Computed values

At the r²SCAN+rVV10 level, CaBeF4 (I41/amd) shows an atomic volume of 11.8 A^3/atom. At the r²SCAN+rVV10 level, GdMgPtPb (F-43m) shows an atomic volume of 21.5 A^3/atom. At the r2SCAN level, Zr2Mn3Co3Ir2 (R-3m) shows a density of 10.35 g/cm3, a cohesive energy Ec of 5.39 eV atom⁻¹ and a Fermi-level density of states of 0.44 per eV per atom. According to r²SCAN+U+rVV10, LiMnRuCl6 (P312) has a calculated smallest direct band-gap energy Eg,dir of 0.51 eV. According to r2SCAN, AuAlS2 (R-3m) has an atomic volume of 19.4 A^3/atom. At the r2SCAN level, La2InSi2 (Pbam) shows an atomic volume of 25.6 A^3/atom. According to r²SCAN+rVV10, averaged at 300 K, K3NaW2Tc2O12 (I-42d) has a mean hole effective mass mh* of 1.38 m₀. According to HSE06, Li3CaMg2Bi3 (Imm2) has a calculated energy band gap of 1.28 eV. At the r2SCAN level, NaC4N3 (R-3c) shows a density of 1.68 g/cm3, an energy relative to competing phases of 322 meV atom⁻¹ and a cohesive energy Ec of 5.60 eV atom⁻¹. At the optB86b-vdW level, BaPbSb2 (P4/mmm) shows a net spin moment of 0.00 μB/atom. According to HSE06, Ho5O5Br3Cl2 (P4/n) (remark: 4f levels left out) has a calculated smallest direct band-gap energy Eg,dir of 5.91 eV. According to r²SCAN+U, Cs2HgMnCl6 (Fm-3m) has a max. atomic moment of 4.47 Bohr magnetons, a Js of 0.00 T and a min(E_non-FM) − EFM of -20 meV per magnetic atom. At the r2SCAN level, Tl2Te3 (Cc) shows an atomic volume of 36.6 A^3/atom. As measured, it has a volume of 32.91 Å³/atom (diffraction). According to r²SCAN+rVV10, CsAgCl2 (P4/nmm) has an atomic volume of 30.5 A^3/atom. When CsAgCl2 (Cmcm) is measured, the volume is 29.84 Å³/atom (diffraction). According to the learned potential PET-MAD, at its own relaxed structure and not DFT's, ZnSiO3 (Cmme) has an equilibrium volume predicted by a machine-learned interatomic potential of 13.94 A^3/atom, a MLIP formation energy (MLIP-relaxed structures) of -2.454 eV atom⁻¹ and a MLIP energy above competing phases (MLIP-relaxed structures) of 45 meV atom⁻¹. When ZnSiO3 (C2/c) is measured, the volume is 11.05 Å³/atom (diffraction). When ZnSiO3 (phase not stated) is measured, the formation enthalpy is -1262 kJ/mol. According to PBE, Cu2MgScSe4 (I-42m) has a ΔEf of -0.79 eV atom⁻¹. At the PBE level, K4TiSe4 (P-421c) shows a net spin moment of 0.00 μB/atom. At the PBEsol level, FeTiSiO5 (Cc) shows a ΔEf of -2.45 eV atom⁻¹. According to r2SCAN, GaOs2O6 (P21/c) has a density of 9.62 g/cm3, a cohesive energy Ec of 5.35 eV atom⁻¹ and a Fermi-level density of states of 0.425 per eV per atom. At the r²SCAN+rVV10 level, cotunnite-type BaBrCl shows an atomic volume of 30.8 A^3/atom. At the r²SCAN+D3 level, tetragonal LaVO4 shows a density of 4.66 g/cm3. According to PBE, LiLa2NTe2 (Ibam) has a ΔEf of -1.46 eV atom⁻¹. According to PBE, Na2ZnS2 (Ibam) has a bulk modulus B0 of 32 GPa. At the r²SCAN+rVV10 level, MnO(SeO3) (P21/m) shows a calculated smallest direct band-gap energy Eg,dir of 0.95 eV. At the r2SCAN level, CsRbO (Pnma) shows an atomic volume of 26.2 A^3/atom. According to r²SCAN+U, tavorite Fe(SO4)F (C2/c) has a ΔEf of -1.81 eV atom⁻¹. At the HSE06 level, BaSrSiO4 (Cmc21) shows a calculated energy band gap of 5.74 eV. According to r2SCAN, NaCu4Te3 (R3m) has an atomic volume of 22.1 A^3/atom. At the HSE06 level, monoclinic Gd2O3 (C2/m) shows an atomic volume of 14.5 A^3/atom. In experiments on Gd2O3 (Ia-3), the volume is 15.80 Å³/atom (293 K, diffraction). According to r²SCAN+rVV10, Te6BrCl2 (C2/m) has a density of 5.23 g/cm3, an energy relative to competing phases of 28 meV atom⁻¹ and a cohesive energy Ec of 2.39 eV atom⁻¹. According to r2SCAN, Sr2YAgSe4 (Cmmm) has an atomic volume of 27.8 A^3/atom. According to r²SCAN+rVV10, K2NiCl6 (P4/mmm) has a calculated energy band gap of 2.23 eV.